{"compound": "B2MoTi2", "space_group": "P4/mbm", "system": "(301) surface plane", "method": "r2SCAN", "work function [eV]": 3.95}
{"compound": "Ag2Ga2S3Se", "space_group": "C2", "method": "r2SCAN", "binding energy of a hydrogen-like donor [meV]": 26.0, "orbital radius of a hydrogen-like donor [Å]": 29.2, "static permittivity that screens a point charge": 9.5}
{"compound": "Co2GaHf2", "space_group": "P4/mbm", "method": "r2SCAN", "root-mean-square Fermi velocity [10⁵ m/s]": 2.76}
{"compound": "HfN4Sc5", "space_group": "C2/m", "system": "(401) surface plane", "method": "PBEsol", "surface energy [J/m2]": 1.84}
{"compound": "O8P2Pb3", "space_group": "C2/c", "method": "r2SCAN", "bulk modulus [GPa]": 42, "expt.": "O8P2Pb3 (trigonal high-pressure phase, R-3m): bulk modulus = 43.93 GPa (298 K, fit to data at 1.8-6 GPa, extrapolated to zero pressure, compression)"}
{"compound": "As2BaNi3", "space_group": "C2/m", "method": "r2SCAN", "volume [Å³/atom]": 18.0}
{"compound": "CuIr2", "space_group": "P-3m1", "system": "(0001) surface plane", "method": "r2SCAN", "adsorption energy of H by r2SCAN [eV]": -0.61, "adsorption energy of S by r2SCAN [eV]": -2.30, "adsorption energy of H less that of S by r2SCAN [eV]": 1.69}
{"compound": "Al2Fe3Si3", "space_group": "P-1", "system": "point defect C_i", "method": "r2SCAN", "binding energy of one added C atom [eV]": -3.06, "volume that one added C atom takes up [Å³]": 13.1, "change of the cell's net moment with one C atom added [μB]": 2}
{"compound": "Sc3InS", "space_group": "Pnma", "system": "(001) surface", "method": "r²SCAN+rVV10", "surface energy [J/m2]": 1.26}
{"compound": "CoIn4", "space_group": "P4/mmm", "system": "(110) surface plane, spin-restricted", "method": "r2SCAN", "remark": "perhaps lowered by a distortion", "surface energy [J/m2]": 0.90}
{"compound": "MgO3PbSn", "space_group": "Pnma", "system": "(001) surface plane", "method": "r2SCAN", "ionization energy [eV]": 4.10}
{"compound": "Ag8Hg8NiSb7Se16", "space_group": "P1", "method": "r²SCAN+rVV10", "volume [Å³/atom]": 24.9}
{"compound": "Te2Ti3", "space_group": "I4/mmm", "method": "r2SCAN", "shear modulus [GPa]": 25, "Young's modulus [GPa]": 62}
{"compound": "Cu2PdTi", "space_group": "Pmmn", "method": "r²SCAN+rVV10", "net magnetic moment [μB/atom]": 0.00}
{"compound": "YWN2", "space_group": "Pnma", "method": "r2SCAN", "formation energy [eV/atom]": -1.26}
{"compound": "Se4TeZn5", "space_group": "I-4m2", "method": "DD-r²SCANH with spin-orbit coupling", "calculated band gap [eV]": 2.20}
{"compound": "Cl2CsKO8", "space_group": "R-3m", "method": "DD-RSH-CAM with spin-orbit coupling", "calculated band gap [eV]": 11.54}
{"compound": "Gd3MgO", "space_group": "Pm-3m", "method": "r²SCAN+rVV10", "formation energy [eV/atom]": -1.27}
{"compound": "GaPtZr4", "space_group": "P4/mcc", "system": "(102) surface plane", "method": "r2SCAN", "surface energy [J/m2]": 1.93}
{"compound": "tetragonal S2Si", "space_group": "I-42d", "method": "HSE06", "calculated least direct gap [eV]": 4.15}
{"compound": "SrB4S7", "space_group": "Pmn21", "system": "(010) surface", "method": "r2SCAN", "surface energy [J/m2]": 0.42}
{"compound": "AsRuSe", "space_group": "P21/c", "method": "r2SCAN", "bulk modulus [GPa]": 149}
{"compound": "Ba2O5Y2", "space_group": "C2/m", "system": "point defect I_i", "method": "r2SCAN", "remark": "for that concentration alone, with the framework broken", "binding energy of one added I atom [eV]": -2.62}
{"compound": "alpha-Mg", "system": "spin-restricted", "method": "r2SCAN", "volume [Å³/atom]": 22.6, "expt.": "Mg (P63/mmc): volume = 23.79 Å³/atom (diffraction)"}